KPt2O4 in I41/a | DFT-PBEsol | D<sub>calc</sub>: 8.01 g/cm^3 | density of states at the Fermi level: 0.70 per eV per atom
KAgF2 in I41/amd | DFT (r2SCAN) | D<sub>calc</sub>: 4.58 g/cm^3 | cohesion energy: 3.40 eV per atom
V<sub>2</sub>CrGaO<sub>6</sub> in No. 146, start: r²SCAN | spin-polarised G0W0 from r2SCAN | G0W0 quasiparticle energy of the lowest unoccupied d level measured from E<sub>C</sub> (r2SCAN start): 0.00 eV
BaMg(CO3)2 in R-3c | DFT (r2SCAN) | D<sub>calc</sub>: 3.83 g/cm^3 | ΔE vs. competing phases: 1 meV atom⁻¹ | cohesion energy: 5.93 eV per atom [lab value: BaMg(CO3)2 (norsethite, R32): density = 3.837 g/cm³ (single crystal, natural)]
Au<sub>3</sub>Na<sub>2</sub>K<sub>2</sub> in No. 191 | DFT-PBE | calculated electronic band gap: 0.00 eV
Cr2NbWO8 in Cmmm | DFT (r2SCAN) | cell volume per atom: 10.7 Å3/atom
palladous bromide in No. 12 | hybrid DFT (HSE06) | calculated smallest valence-to-conduction band separation at the same k-point: 2.25 eV
Mg<sub>5</sub>I<sub>2</sub>O<sub>12</sub> in No. 148 | hybrid DFT (HSE06) | calculated smallest valence-to-conduction band separation at the same k-point: 4.05 eV
CuGaCr4S8 in F-43m | DFT (r2SCAN) | calculated electronic band gap: 0.97 eV
NiMn2SbO6 in P1 | PBE+U | max. atomic moment: 4.09 μ_B | magnetic polarization J: 0.00 T | E(lowest non-FM order) − E(FM): -15 meV per magnetic atom
Os<sub>3</sub>USi<sub>2</sub> in No. 191 | DFT (r2SCAN) (remark: the magnetic order is undecided) | max. atomic moment: 2.13 μ_B | magnetic polarization J: 0.20 T | absolute spin polarisation at the Fermi level: 24 % | E(lowest non-FM order) − E(FM): 3 meV per magnetic atom
cubic trizirconium tetranitride | DFT-PBE | cell volume per atom: 11.2 Å3/atom [lab value: volume = 10.94 Å³/atom (diffraction)]
sodium magnesium trifluoride in No. 198 | DFT (r2SCAN) | formation energy: -3.45 eV per atom [lab value: NaMgF3 (Pnma): formation enthalpy = -1702 kJ/mol (powder, 298 K, precipitation calorimetry)]
ZnCu<sub>3</sub>AsO<sub>8</sub> in No. 166 | DFT (r2SCAN) | formation energy: -0.74 eV per atom
strontium nitride iodide in No. 166 | hybrid DFT (HSE06) | cell volume per atom: 26.9 Å3/atom [lab value: volume = 26.69 Å³/atom (150 K, diffraction)]
silver manganese fluoride (AgMnF₄) in P2₁/c | r2SCAN+U (remark: the magnetic order is undecided) | max. atomic moment: 3.32 μ_B | magnetic polarization J: 0.60 T | E(lowest non-FM order) − E(FM): 0.0 meV per magnetic atom